Simulation summary

r2SCAN+D3(BJ) predicts that ordered GaTe0.25Se0.75 (space group No. 156) has a cell parameter a of 3.839 Å and a unit-cell edge length c of 16.32 Å.
DFT (PBE) gives C49 zirconium disilicide a cell parameter a of 3.705 Å, a b of 14.80 Å, a unit-cell edge length c of 3.677 Å, a volumetric mass density of 4.856 g cm⁻³, a mean nearest-neighbor separation of 2.584 Å and a minimum interatomic distance of 2.419 Å. Measurements on it find a = 3.697, b = 14.74, c = 3.666 Å (powder, Debye-Scherrer X-ray diffraction, on the paper's own axes) and a density of 4.9 g/cm³ (300 K).